Computed values

formula & space group & case & method & remark & result & measured \\
\hline
(100) Co4Fe surface & C2/m, #12 & 10.7 Å thick film & PBEsol & - & average nearest-neighbor distance 2.401 angstrom; film thickness measured between the outermost atomic centers 9.689 angstrom; minimum atomic pair distance r_min 2.379 angstrom & - \\
(10-10) Pt3SrBa2Sb3 surface & R32, #155 & 4.5 Å thick film & PET-OMat-S (machine-learned potential) & - & surface formation energy 0.47 J m-2 & - \\
Fe2YSi2 & I4/mmm, #139 & - & PBEsol & - & density of states within about 0.2 eV of the Fermi energy 0.937 states/eV per atom & - \\
Pb3MgCa4Ge4 & P-43m, #215 & - & PBE & - & theoretical density 5.111 g/cm³; average nearest-neighbor distance 3.042 angstrom; lattice parameter a 7.089 angstrom; avg. distance from Mg to its 4 NNs 2.986 angstrom; avg. distance from Pb to its 4 NNs 3.099 angstrom & - \\
MnBi & P63/mmc & - & LDA & - & lattice parameter a 4.138 angstrom; c lattice constant 5.493 angstrom & a = 4.26, c = 6.08 Å (NiAs type) \\
tetragonal TiPbO3 & P4mm, #99 & In-for-Pb substitution, 1 in every 6 substituted & r²SCAN & - & total spin magnetic moment of the cell 1 μ_B; maximum local spin moment 0.183 μ_B & - \\
CdI2 & R3m, #160 & two-dimensional crystal, 3L & PBE+D3(BJ) & - & calculated minimum direct band gap 2.454 eV & CdI2 (P63mc): smallest direct gap = 3.8 eV (at an unstated temperature, by optical reflectivity, on a single crystal) \\
Hf2CN & P4/mmm & (110) surface, 4.6 Å film & PBE & doubtful: it includes the strain energy of another functional's geometry & surface formation energy 1.76 J m-2 & - \\
(010) Ti2N2O surface & Cmc2_1, #36 & 6.0 Å thick film & PBEsol & - & surface formation energy 1.42 J m-2 & - \\
tetragonal SnBaF4 & - & two-dimensional crystal, layer count 1 & PBEsol & - & electron affinity χ 1.45 eV & - \\
(11-20) AlGa4P2As3 surface & R3m, #160 & 7.8 Å thick film & LDA & - & VBM depth below vacuum 5.34 eV & - \\
PdTa2Se6 & - & two-dimensional crystal & PBEsol & - & lattice parameter a 3.348 angstrom; lattice parameter b 18.75 angstrom; geometric thickness (center to center of the outermost atoms) 3.908 angstrom & - \\
AlN & Fm-3m & - & r²SCAN & - & cell volume per atom 8.2 A^3/atom & AlN (P63mc): volume = 10.43 Å³/atom (diffraction) \\
CdS & - & (110) thin film, roughly 15 Å in thickness, outermost S sites occupied by Te & PBE & - & electron affinity χ 4.31 eV & - \\
wurtzite AgI & - & - & HSE06@PBE & - & calculated widest gap in the density of states around EF 2.500 eV; calculated energy gap between occupied and unoccupied states 2.500 eV & band gap = 2.8 eV (wurtzite, 300 K) \\
Re4S5Se3 & Pm & - & r2SCAN+rVV10 & - & density of states within about 0.4 eV of the Fermi energy 0.268 states/eV per atom & - \\